DFT results

## hexagonal molybdenum disilicide, (0001) biaxial strain, ε = +3.6%
PW91 results
energy relative to the unstrained cell: 38.71 meV/atom
mean in-plane stress, positive in tension: 11.68 GPa

## tetragonal Pb₂TiSnO₆ [P4/mmm]
r2SCAN+rVV10 results
calculated band gap: 2.2 eV

## orthorhombic titanium orthosilicate (TiSiO₄) [Cmmm]
GW (G0W0@LDA) results
calculated band gap: 2.8 eV

## B27 iron monoboride, (001) biaxial strain, ε = -2%
GGA-PBE results
longest distance from B to its first shell of neighbours: 1.776 Å
strain normal to the (001) plane: 1.724 %

## bct tin [I4/mmm], +2.4% (110) biaxial strain, out-of-plane dimension fixed
DFT-LDA results
density of states within about 0.2 eV of the Fermi level: 0.524 states/eV per atom
mean Fermi velocity: 15.10 10⁵ m/s
mean in-plane stress, positive in tension: 2.704 GPa

## orthorhombic In₃GaAsP₃ [Pmm2]
PET-OMat-S (machine-learned potential) results
volume: 26 Å³/atom

## Re2HgGa [P4/mmm]
GGA-PBEsol results
volume: 16 Å³/atom

## orthorhombic Zr₂MoRu₃Si₃ [Amm2], (001) biaxial strain, ε = +0.75%
r²SCAN results
volume: 15 Å³/atom

## rhombohedral Al₄As₃Sb [R3m], +3.6% (101̄0) biaxial strain, out-of-plane dimension fixed
GGA-PBEsol results
mean distance to the nearest neighbour: 2.538 Å
shortest distance from Sb to its first shell of neighbours: 2.621 Å
longest distance from Sb to its first shell of neighbours: 2.738 Å

## monoclinic Cs₂Y₂S₃O [Pm]
GGA-PBEsol results
volume: 26 Å³/atom

## boron nitride (BN), freestanding sheet, strained +0.8% along both in-plane axes
GGA-PBE results
lowest optical phonon at the zone centre (negative if imaginary): 804.7 cm⁻¹

## TiNb5N6 [P-6m2]
vdW-DF2 results
formation energy: -1.3 eV/atom

## orthorhombic NaTa₃O₈ [Pmmn], under uniaxial strain of +2.4% in the [010] direction
HSE06@PBE results
calculated band gap: 5.1 eV

## WSSe, freestanding sheet, strained +3% along both in-plane axes
rSCAN results
calculated smallest direct gap: 1.446 eV

## monoclinic Fe₈Co₅Ni₃ [P2/m], (001) biaxial strain, ε = +1.6%
GGA-PBEsol results
density of states within about 0.4 eV of the Fermi level: 0.959 states/eV per atom
spin polarisation near the Fermi level: -65.52 %
largest spin moment on one atom: 2.786 μB

## CuZr [Cmcm], -1.5% biaxial strain in the (100) plane
PET-OMat-S (machine-learned potential) results
energy relative to the unstrained cell: 3.507 meV/atom
mean in-plane stress, positive in tension: -1.865 GPa

## AlGa2N3 [Cc], -0.5% uniaxial strain along [100]
GGA-PBE results
hole mass (harmonic mean over directions): 0.481 m_e
energy relative to the unstrained cell: 0.233 meV/atom
uniaxial stress, positive in tension: -1.304 GPa

## orthorhombic ZnGeCS [Pmm2]
WC results
calculated band gap: 0.3 eV

## tetragonal AgSnAs [P4₂/mmc]
PET-OMAD-S (machine-learned potential) results
lowest optical phonon at the zone centre (negative if imaginary): -50.39 cm⁻¹

## tetragonal molybdenum monoarsenide (MoAs) [I4₁md], cell parameters taken from TaAs
r²SCAN results
density of states within about 0.2 eV of the Fermi level: 0.720 states/eV per atom
mean Fermi velocity: 3.383 10⁵ m/s

## cubic LaPd₃B [Pm3̄m], pressurized to 4 GPa
GGA-PBE results
lattice constant a: 4.372 Å
density: 9.316 g/cm³
mean distance to the nearest neighbour: 2.367 Å
measured: LaPd3B (Pm-3m) at ambient pressure: a = 4.229 Å (diffraction)

## cubic WMn₂Sn [Fm3̄m], (001) biaxial strain, ε = +1.2%
GGA-PBE results
remark: doubtful
density of states within about 0.2 eV of the Fermi level: 0.319 states/eV per atom

## orthorhombic SZO (SrZrO₃) [Cmcm], -2.25% (001) biaxial strain, out-of-plane dimension fixed
CHGNet 0.3.0 (machine-learned potential) results
energy relative to the unstrained cell: 14.49 meV/atom
mean in-plane stress, positive in tension: -7.434 GPa

## monoclinic AuB₃P₃ [Pm]
GFN1-xTB (tight binding) results
density of states within about 0.2 eV of the Fermi level: 0.212 states/eV per atom